{"formula": "Mn2O3", "sg": "Pbca", "xc": "DFT-HSE06", "largest site-resolved magnetic moment [Bohr magnetons]": 3.37, "J_s [T]": 0.00, "energy advantage of parallel spin alignment over the best alternative arrangement [meV per magnetic atom]": -17, "experiment": "ordered moment = 3.3 μB (for Mn, 2 K, neutron powder diffraction)"}
{"formula": "KLiV4O8", "sg": "C2/m", "xc": "r2SCAN+U", "volume per atom [Å3/atom]": 10.8}
{"formula": "RhPdGe", "sg": "Pnma", "case": "no spin", "xc": "DFT-r2SCAN", "ΔH_f [eV per atom]": -0.46}
{"formula": "YMn2Cu2As2Te2", "sg": "P-3m1", "xc": "DFT-r2SCAN", "shear modulus G [GPa]": 15, "elastic modulus (E) [GPa]": 39}